Computed values

CsK₂OCl [P4/mbm]
functional: SevenNet-l3i5 (machine-learned potential)
Voigt–Reuss–Hill shear modulus: 9.91 GPa
Young's modulus (Voigt–Reuss–Hill average): 24.53 GPa
elastic constant C11: 32.55 GPa
elastic constant C12: 6.45 GPa
elastic constant C13: 6.66 GPa
elastic constant C33: 35.58 GPa

ordered NbNiSi₀.₅Ge₀.₅ [Imma]
functional: hybrid DFT (HSE06)
Voigt–Reuss–Hill shear modulus: 87.74 GPa
Young's modulus (Voigt–Reuss–Hill average): 231.4 GPa
maximum zone-centre vibrational frequency of the computational cell: 400.9 1/cm
enthalpy of mixing ΔH_mix from the P4/nmm end members NbNiSi and NbNiGe: 3.256 meV atom⁻¹
Poisson's ratio from the Hill-averaged bulk and shear moduli: 0.319
longitudinal acoustic velocity (polycrystalline average): 6.366 km/s

Y₂InCu₃O₆ [C2/m]
functional: MACE-MPA-0 (machine-learned potential)
Voigt–Reuss–Hill shear modulus: 33.50 GPa
Young's modulus (Voigt–Reuss–Hill average): 91.37 GPa
maximum zone-centre vibrational frequency of the computational cell: 625.5 1/cm
enthalpy of mixing ΔH_mix from the R-3m end members YCuO₂ and InCuO₂: 33.46 meV atom⁻¹
Poisson's ratio from the Hill-averaged bulk and shear moduli: 0.364
longitudinal acoustic velocity (polycrystalline average): 5.496 km/s

K2SrOsO6 [Fm-3m]
functional: DFT-PBEsol
Voigt–Reuss–Hill shear modulus: 32.82 GPa
Young's modulus (Voigt–Reuss–Hill average): 86.63 GPa
elastic constant C11: 182.9 GPa
elastic constant C12: 28.84 GPa
elastic constant C44: 16.96 GPa
Poisson's ratio from the Hill-averaged bulk and shear moduli: 0.320

Ag2Al2STe2Se [C2]
functional: DFT-PBEsol
Voigt–Reuss–Hill shear modulus: 16.24 GPa
Young's modulus (Voigt–Reuss–Hill average): 42.60 GPa
maximum zone-centre vibrational frequency of the computational cell: 392.8 1/cm
enthalpy of mixing ΔH_mix from the C2 end members Ag₂Al₂STe₃ and Ag₂Al₂SSe₃: 11.69 meV atom⁻¹
Poisson's ratio from the Hill-averaged bulk and shear moduli: 0.312
longitudinal acoustic velocity (polycrystalline average): 3.402 km/s

ordered Al₀.₂₅Ga₀.₇₅Te [Pm-3m]
functional: PET-MAD-S 1.6 (machine-learned potential)
Voigt–Reuss–Hill shear modulus: 31.89 GPa
Young's modulus (Voigt–Reuss–Hill average): 80.43 GPa
maximum zone-centre vibrational frequency of the computational cell: 158.1 1/cm
enthalpy of mixing ΔH_mix from the Fm-3m end members GaTe and AlTe: -5.147 meV atom⁻¹
Poisson's ratio from the Hill-averaged bulk and shear moduli: 0.261
longitudinal acoustic velocity (polycrystalline average): 3.987 km/s

ZnPt2Ga [I4/mmm]
functional: PET-OMat-S (machine-learned potential)
Voigt–Reuss–Hill shear modulus: 47.57 GPa
Young's modulus (Voigt–Reuss–Hill average): 130.7 GPa
elastic constant C11: 217.8 GPa
elastic constant C12: 166.4 GPa
elastic constant C13: 142.2 GPa
elastic constant C33: 218.7 GPa

Al5P2As3 [R3m]
functional: PET-MAD-S 1.6 (machine-learned potential)
Voigt–Reuss–Hill shear modulus: 42.56 GPa
Young's modulus (Voigt–Reuss–Hill average): 106.7 GPa
elastic constant C11: 137.3 GPa
elastic constant C12: 43.76 GPa
elastic constant C13: 34.84 GPa
elastic constant C33: 147.2 GPa

ZrWTi₂Si₄ [Pm]
functional: PET-OMAD-S (machine-learned potential)
Voigt–Reuss–Hill shear modulus: 103.5 GPa
Young's modulus (Voigt–Reuss–Hill average): 255.7 GPa
Poisson's ratio from the Hill-averaged bulk and shear moduli: 0.236
longitudinal acoustic velocity (polycrystalline average): 6.688 km/s
S-wave velocity of the polycrystalline material: 3.933 km/s
θD from elastic constants: 526.3 K

InGa₂P₂As [I-4m2]
functional: PET-OMat-S (machine-learned potential)
Voigt–Reuss–Hill shear modulus: 36.58 GPa
Young's modulus (Voigt–Reuss–Hill average): 92.28 GPa
elastic constant C11: 120.9 GPa
elastic constant C12: 25.03 GPa
elastic constant C13: 47.30 GPa
elastic constant C33: 98.44 GPa

Ba₃Mg₃Pd₃Zn₂Cd [Cm]
functional: MACE-MPA-0 (machine-learned potential)
Voigt–Reuss–Hill shear modulus: 14.62 GPa
Young's modulus (Voigt–Reuss–Hill average): 37.88 GPa
maximum zone-centre vibrational frequency of the computational cell: 256.9 1/cm
enthalpy of mixing ΔH_mix from the R3m end members BaMgPdZn and BaMgPdCd: 1.332 meV atom⁻¹
Poisson's ratio from the Hill-averaged bulk and shear moduli: 0.296
longitudinal acoustic velocity (polycrystalline average): 3.115 km/s

ScInS2 [R-3m]
functional: DFT-PBEsol
Voigt–Reuss–Hill shear modulus: 31.70 GPa
Young's modulus (Voigt–Reuss–Hill average): 79.67 GPa
elastic constant C11: 100.2 GPa
elastic constant C12: 26.43 GPa
elastic constant C13: 31.87 GPa

Mg2AlBiO6 [R3]
functional: SevenNet-l3i5 (machine-learned potential)
Voigt–Reuss–Hill shear modulus: 81.58 GPa
Young's modulus (Voigt–Reuss–Hill average): 208.5 GPa
elastic constant C11: 272.2 GPa
elastic constant C12: 108.4 GPa
elastic constant C13: 95.68 GPa
elastic constant C33: 265.8 GPa

Zr3CuAl3Si2 [P-62m]
functional: PET-MAD-S 1.6 (machine-learned potential)
Voigt–Reuss–Hill shear modulus: 62.85 GPa
Young's modulus (Voigt–Reuss–Hill average): 161.1 GPa
elastic constant C11: 180.1 GPa
elastic constant C12: 79.02 GPa
elastic constant C13: 100.1 GPa
elastic constant C33: 190.1 GPa

LaSeF [R-3m]
functional: SevenNet-0 (machine-learned potential)
Voigt–Reuss–Hill shear modulus: 18.16 GPa
Young's modulus (Voigt–Reuss–Hill average): 49.68 GPa
elastic constant C11: 102.0 GPa
elastic constant C12: 51.73 GPa
elastic constant C13: 36.82 GPa
elastic constant C33: 108.3 GPa

Cu₃VS₂Te₂ [Cmm2]
functional: PET-MAD-S 1.6 (machine-learned potential)
Voigt–Reuss–Hill shear modulus: 23.62 GPa
Young's modulus (Voigt–Reuss–Hill average): 59.69 GPa
Poisson's ratio from the Hill-averaged bulk and shear moduli: 0.264
longitudinal acoustic velocity (polycrystalline average): 3.773 km/s
S-wave velocity of the polycrystalline material: 2.138 km/s
θD from elastic constants: 250.6 K

Na₂Ni₃Se₄ [Fmmm]
functional: DFT-PBEsol
Voigt–Reuss–Hill shear modulus: 10.81 GPa
Young's modulus (Voigt–Reuss–Hill average): 29.09 GPa
maximum zone-centre vibrational frequency of the computational cell: 315.5 1/cm
Poisson's ratio from the Hill-averaged bulk and shear moduli: 0.345
longitudinal acoustic velocity (polycrystalline average): 3.000 km/s
S-wave velocity of the polycrystalline material: 1.458 km/s

InAl₂P₂Bi [Cm]
functional: PET-OMAD-S (machine-learned potential)
Voigt–Reuss–Hill shear modulus: 28.80 GPa
Young's modulus (Voigt–Reuss–Hill average): 74.51 GPa
Poisson's ratio from the Hill-averaged bulk and shear moduli: 0.294
longitudinal acoustic velocity (polycrystalline average): 4.519 km/s
S-wave velocity of the polycrystalline material: 2.442 km/s
θD from elastic constants: 276.8 K

GaSb
functional: PET-OMAD-S (machine-learned potential)
Voigt–Reuss–Hill shear modulus: 26.31 GPa
Young's modulus (Voigt–Reuss–Hill average): 66.76 GPa
elastic constant C11: 71.03 GPa
elastic constant C12: 36.57 GPa
elastic constant C44: 34.95 GPa
Poisson's ratio from the Hill-averaged bulk and shear moduli: 0.269
expt.: shear modulus 34.2 GPa (isotropic average of measured elastic constants), Young's modulus 85 GPa (polycrystal, 298 K), C11 88.39 GPa (298 K, ultrasonic wave velocities), C12 40.4 GPa (cubic, 298 K), C44 43.22 GPa (single crystal, 300 K), Poisson's ratio 0.31 (zincblende)

Al₂CTe [I-42d]
functional: MACE-MPA-0 (machine-learned potential)
Voigt–Reuss–Hill shear modulus: 42.06 GPa
Young's modulus (Voigt–Reuss–Hill average): 108.0 GPa
elastic constant C11: 137.1 GPa
elastic constant C12: 56.92 GPa
elastic constant C13: 69.29 GPa
elastic constant C33: 94.13 GPa

LiTlGeF₆ [P312]
functional: PET-OMat-S (machine-learned potential)
Voigt–Reuss–Hill shear modulus: 10.83 GPa
Young's modulus (Voigt–Reuss–Hill average): 28.79 GPa
elastic constant C11: 46.21 GPa
elastic constant C12: 21.56 GPa
elastic constant C13: 18.30 GPa
elastic constant C33: 44.77 GPa

MgInCu₃Ag [R3m]
functional: PET-OMAD-S (machine-learned potential)
Voigt–Reuss–Hill shear modulus: 38.84 GPa
Young's modulus (Voigt–Reuss–Hill average): 102.9 GPa
elastic constant C11: 153.2 GPa
elastic constant C12: 72.56 GPa
elastic constant C13: 67.74 GPa
elastic constant C33: 157.8 GPa

BaYbB₂O₆ [R-3]
functional: DFT (r2SCAN)
Voigt–Reuss–Hill shear modulus: 28.15 GPa
Young's modulus (Voigt–Reuss–Hill average): 75.45 GPa
elastic constant C11: 157.1 GPa
elastic constant C12: 64.81 GPa
elastic constant C13: 62.54 GPa
elastic constant C33: 73.95 GPa

NaAgBr6 [R-3]
functional: PET-MAD-S 1.6 (machine-learned potential)
remark: doubtful: the cell is unstable against strain in DFT
Voigt–Reuss–Hill shear modulus: 3.05 GPa
Young's modulus (Voigt–Reuss–Hill average): 8.66 GPa
elastic constant C11: 25.21 GPa
elastic constant C12: 17.82 GPa
elastic constant C13: 15.35 GPa
elastic constant C33: 20.62 GPa

Y₃RuNi₂ [P4/mmm]
functional: SevenNet-0 (machine-learned potential)
Voigt–Reuss–Hill shear modulus: 23.33 GPa
Young's modulus (Voigt–Reuss–Hill average): 64.96 GPa
elastic constant C11: 153.5 GPa
elastic constant C12: 78.81 GPa
elastic constant C13: 75.96 GPa
elastic constant C33: 137.2 GPa

ZnCd2HgSe4 [Cm]
functional: DFT (LDA)
Voigt–Reuss–Hill shear modulus: 17.83 GPa
Young's modulus (Voigt–Reuss–Hill average): 48.54 GPa
maximum zone-centre vibrational frequency of the computational cell: 209.0 1/cm
Poisson's ratio from the Hill-averaged bulk and shear moduli: 0.361
longitudinal acoustic velocity (polycrystalline average): 3.581 km/s
S-wave velocity of the polycrystalline material: 1.668 km/s

Ba2AuAs [R-3m]
functional: PET-OMAD-S (machine-learned potential)
Voigt–Reuss–Hill shear modulus: 11.63 GPa
Young's modulus (Voigt–Reuss–Hill average): 30.15 GPa
relative energy E_rel (reference: Fm-3m structure): 62.52 meV atom⁻¹
Poisson's ratio from the Hill-averaged bulk and shear moduli: 0.296
longitudinal acoustic velocity (polycrystalline average): 2.524 km/s
S-wave velocity of the polycrystalline material: 1.358 km/s

MoCuAl₄ [I4/mmm]
functional: PET-MAD-S 1.6 (machine-learned potential)
Voigt–Reuss–Hill shear modulus: 53.39 GPa
Young's modulus (Voigt–Reuss–Hill average): 134.5 GPa
elastic constant C11: 121.0 GPa
elastic constant C12: 79.63 GPa
elastic constant C13: 50.16 GPa
elastic constant C33: 258.9 GPa

ordered In₁.₅Ga₀.₅BAs₃ [P3m1]
functional: MACE-MPA-0 (machine-learned potential)
Voigt–Reuss–Hill shear modulus: 24.67 GPa
Young's modulus (Voigt–Reuss–Hill average): 65.71 GPa
elastic constant C11: 97.40 GPa
elastic constant C12: 48.61 GPa
elastic constant C13: 41.08 GPa
elastic constant C33: 133.2 GPa

W₅TaAl₂ [P-4m2]
functional: PET-OMAD-S (machine-learned potential)
Voigt–Reuss–Hill shear modulus: 117.6 GPa
Young's modulus (Voigt–Reuss–Hill average): 302.1 GPa
elastic constant C11: 454.7 GPa
elastic constant C12: 128.1 GPa
elastic constant C13: 124.0 GPa
elastic constant C33: 437.2 GPa

SrTaO₃ [P4/mbm]
functional: MACE-MPA-0 (machine-learned potential)
Voigt–Reuss–Hill shear modulus: 67.38 GPa
Young's modulus (Voigt–Reuss–Hill average): 178.6 GPa
elastic constant C11: 232.3 GPa
elastic constant C12: 135.4 GPa
elastic constant C13: 116.4 GPa
elastic constant C33: 343.6 GPa

Cd₅ZnSTe₅ [P3m1]
functional: DFT-PBEsol
Voigt–Reuss–Hill shear modulus: 15.02 GPa
Young's modulus (Voigt–Reuss–Hill average): 40.48 GPa
elastic constant C11: 64.16 GPa
elastic constant C12: 35.23 GPa
elastic constant C13: 30.16 GPa